Q: What does HSE give for CdKRbO2 (space group I4mm) (+3% biaxial strain in the (001) plane)?
A: The strain perpendicular to the (001) plane is -1.418 %.

Q: What does GGA-PBEsol give for SrNiO2 (space group P4/mmm)?
A: The density of states N(E) averaged over approximately E_F ± 0.2 eV is 0.703 states/eV per atom, the average Fermi velocity is 2.367 10⁵ m/s, the spin polarisation near the Fermi level is -59.41 %, the VRH shear modulus G is 72.59 GPa, the Hill-averaged Young's modulus is 183.5 GPa and the stiffness matrix element C11 is 251.4 GPa.

Task: estimate the PET-OMat-S (machine-learned potential) result for NiBaO3 (space group P63mc) (+1% biaxial strain in the (10-10) plane).
Answer: volume per atom 13.8 Å³ per atom
Measurements on unstrained NiBaO3 (P63mc) find a volume of 13.20 Å³/atom (diffraction).

Q: What does MS1 give for TiTe3 (space group P21/m)?
A: The calculated E_g is 0.00 eV.

Task: estimate the r²SCAN result for CrMn3Ni2 (space group Amm2) (at 4 GPa).
Answer: calculated E_g 0.00 eV

Q: What does RPA@r2SCAN give for Mo2Ni2Si3Ge (space group P4mm)?
A: The formation energy from the elements is -0.06 eV atom⁻¹.

Q: What does rev-vdW-DF2 give for SbH4Br (space group P4/nmm)?
A: The calculated E_g is 3.19 eV.

Q: What does SG4 give for W4Nb5 (space group P-3m1)?
A: The calculated E_g is 0.00 eV.

Task: estimate the GW (G0W0 from r2SCAN) result for GaSc3O6 (space group R3).
Answer: calculated direct gap E_g,dir 6.787 eV and median energy of optical transitions 10.49 eV

Q: What does HSE give for Na2SrMnP2O8 (space group P-3m1)?
A: The formation energy from the elements is -2.58 eV atom⁻¹.

Task: estimate the MS0 result for ReMoNb2Se8 (space group P3m1) (remark: doubtful: it includes the strain energy of another functional's geometry).
Answer: formation energy from the elements -0.58 eV atom⁻¹

Task: estimate the MGGAC result for FeNaH3 (space group P63/mmc) (spins parallel).
Answer: density of states N(E) averaged over approximately E_F ± 0.4 eV 0.323 states/eV per atom, spin polarisation near the Fermi level -66.64 % and maximum local spin moment 2.097 μB

Q: What does rVV10 give for C26H16Te2 (space group P2/c)?
A: The electron effective mass m* is 5.18 m₀.

Task: estimate the vdW-DF3-opt1 result for Sc2Ca3O6 (space group I4/mmm) (on the lattice of Ca3Ga2O6).
Answer: calculated direct gap E_g,dir 2.956 eV

Q: What does SevenNet-0 (machine-learned potential) give for cubic BaSi2?
A: The volume per atom is 25.8 Å³ per atom.
When BaSi2 (P-3m1) is measured, the volume is 25.20 Å³/atom (diffraction).

Task: estimate the PET-OMat-S (machine-learned potential) result for FeGe2 (space group C2/m).
Answer: volume per atom 14.5 Å³ per atom

Task: estimate the rev-vdW-DF2 result for Sb2Se3 (space group P-3m1).
Answer: formation energy from the elements -0.26 eV atom⁻¹
Experiment gives Sb2Se3 (Pnma) a formation enthalpy of -30.5 kcal/mol (298 K, high-temperature calorimetry).

Q: What does PBEsol+SOC give for MnGeO4 (space group C2/m)?
A: The hole effective mass (harmonic mean over directions) is 2.282 m₀, the maximum local spin moment is 2.782 μB and the magnitude of the largest atomic orbital magnetic moment is 0.015 μB.

Q: What does MVS give for FeCo2Ga3 (space group P4/mmm) (+2% biaxial strain in the (001) plane) (remark: doubtful: the cells may be in different spin or electronic states, so their differences needn't come from the stated change)?
A: The density of states N(E) averaged over approximately E_F ± 0.2 eV is 0.795 states/eV per atom, the spin polarisation near the Fermi level is -37.30 % and the maximum local spin moment is 2.277 μB.

Task: estimate the r2SCAN+D3(BJ) result for In3Te4 (space group R-3m) (-3% uniaxial strain along [0001]).
Answer: volume per atom 30.4 Å³ per atom

Task: estimate the HSE06+D3 result for C2N2O6S2 (space group C2/c).
Answer: calculated E_g 5.36 eV

Q: What does rVV10 give for Nb5O2 (space group I4/mmm)?
A: The density ρ is 8.117 g/cm³, the average nearest-neighbour interatomic distance is 2.383 Å, the cell length a is 3.202 Å, the unit-cell edge length c is 19.81 Å and the mean distance between the oxygen site and the 5 closest atoms is 2.309 Å.

Task: estimate the LDA result for TiMnO3 (space group R3c) (-1.6% biaxial strain in the (0001) plane).
Answer: maximum local spin moment 4.502 μB
As measured, unstrained TiMnO3 (R3c) has an ordered moment of 3.9 μB (for Mn, at 2 K, by neutron diffraction).

Q: What does rev-vdW-DF2 give for ZnGeIn2O5 (space group P3m1)?
A: The volume per atom is 12.9 Å³ per atom.

Task: estimate the HSE result for MnKF3 (space group I4/mcm) (+3% uniaxial strain along [001], other dimensions held) (remark: not the ground state).
Answer: calculated E_g 3.83 eV

Task: estimate the PBEsol+DMFT result for Ba2FeTaO6 (space group P4/mmm) (+0.8% biaxial strain in the (001) plane) (remark: not the ground state).
Answer: maximum long-time d-shell magnetic moment in the paramagnetic phase 4.656 μB and largest equal-time local magnetic moment of any d shell 4.690 μB

Q: What does PET-OMat-S (machine-learned potential) give for Ca3Hg2As4 (space group C2/m)?
A: The VRH shear modulus G is 20.38 GPa, the Hill-averaged Young's modulus is 52.93 GPa, the ν_H is 0.298, the longitudinal sound velocity v_l (polycrystalline) is 3.393 km s⁻¹, the polycrystalline transverse sound velocity is 1.818 km s⁻¹ and the Debye temperature from elastic wave velocities is 207.9 K.

Task: estimate the PET-OMat-S (machine-learned potential) result for Al4Co3Ag (space group P4/mmm).
Answer: min. optical phonon freq. at Γ (imag. as negative) 65.54 cm^-1

Task: estimate the HSEsol result for C3H3BrN2S3 (space group P21/m) (-1.5% biaxial strain in the (001) plane).
Answer: calculated direct gap E_g,dir 2.282 eV

Q: What does GGA-PBEsol give for GaNb2C (space group R3m)?
A: The volume per atom is 14.1 Å³ per atom.

Task: estimate the rVV10 result for C20H14F4O4 (space group P-1) (at 0.5 GPa).
Answer: min. optical phonon freq. at Γ (imag. as negative) 37.17 cm^-1

Q: What does LDA give for Nb2WGe2Si4 (space group C2/m)?
A: The density of states N(E) averaged over approximately E_F ± 0.2 eV is 0.276 states/eV per atom.